First-principles data

Formula	Symmetry	Case	experiment	Method	Remark	Result
AgGaO$_2$ (11$\bar{2}$0)	P3m1	6.3 Å thick	-	SevenNet-0 (machine-learned potential)	-	specific surface energy 0.12 J m-2
Hf$_5$ZrN$_6$	P2/m	V$_{\mathrm{Hf}}^{0}$ center (site 3 of 3), 24-atom simulation cell	-	GGA-PBEsol	-	average outward displacement of the defect's nearest neighbors 0.096 Å; maximum host-atom displacement Δr$_{max}$ 0.101 Å
HfSnSe$_4$	P$\bar{3}$m1	Hf$_{\mathrm{Sn}}^{0}$ center, 24-atom simulation cell	-	HSE03	-	theoretical largest energy gap near the Fermi level 0.340 eV; theoretical gap between the highest occupied and lowest unoccupied levels 0.340 eV
HfO2	P42/nmc	-	HfO2 (P21/c): volume 11.53 Å³/atom (diffraction)	GGA-PBE	-	V/N 11.3 A^3/atom
MnNiAl (11$\bar{2}$0)	P6$_3$/mmc	4.1 Å thick	-	SevenNet-l3i5 (machine-learned potential)	-	specific surface energy 1.82 J m-2
monoclinic NaOH (110)	-	9.4 Å thick	-	MS2	doubtful: it includes the strain energy of another functional's geometry	specific surface energy 0.22 J m-2
CuAgBr2	P-4m2	-	-	PET-MAD-S 1.6+D3(BJ) (machine-learned potential)	-	V/N 25.6 A^3/atom
L10 FePt (101)	P4/mmm	10.9 Å thick	-	GGA-PBE	doubtful: it includes the strain energy of another functional's geometry	specific surface energy 1.93 J m-2
InTe	P-6m2	-	InTe (tetragonal TlSe-type, I4/mcm): band gap 0.4 eV (77 K, scanning tunnelling spectroscopy)	HSE06@PBE	-	theoretical energy band gap 0.71 eV
rock-salt ZnO (001)	-	10.7 Å thick	-	rigid-ion Morse (force field)	-	specific surface energy 1.01 J m-2
Ga3AlP3Sb	Cm	-	-	B3LYP	-	theoretical energy band gap 0.86 eV
PdNiSi$_2$ (110)	Pmc2$_1$	8.8 Å thick	-	GGA-PBE	-	work function Φ 4.68 eV
SnGe3Si2N8	Pm	neutral Sn-on-Ge antisite (site 1 of 3), 28-atom cell	-	HSE06@PBE	-	theoretical largest energy gap near the Fermi level 3.506 eV; theoretical gap between the highest occupied and lowest unoccupied levels 3.506 eV
rock-salt TiC	-	-	-	AM05	-	electronic density of states near the Fermi level (within about 0.2 eV) 0.154 states/eV per atom; average electron speed at the Fermi level 5.573 10⁵ m/s
Bi$_4$I$_3$Br	Cm	-	-	PBE+D3(BJ)	-	a-axis lattice constant 14.59 Å; cell length b 4.341 Å; lattice constant c 10.41 Å
In$_2$AlSb$_3$ (100)	I$\bar{4}$m2	4.6 Å thick	-	HSE06@PBE	-	ionization potential (IP) 5.16 eV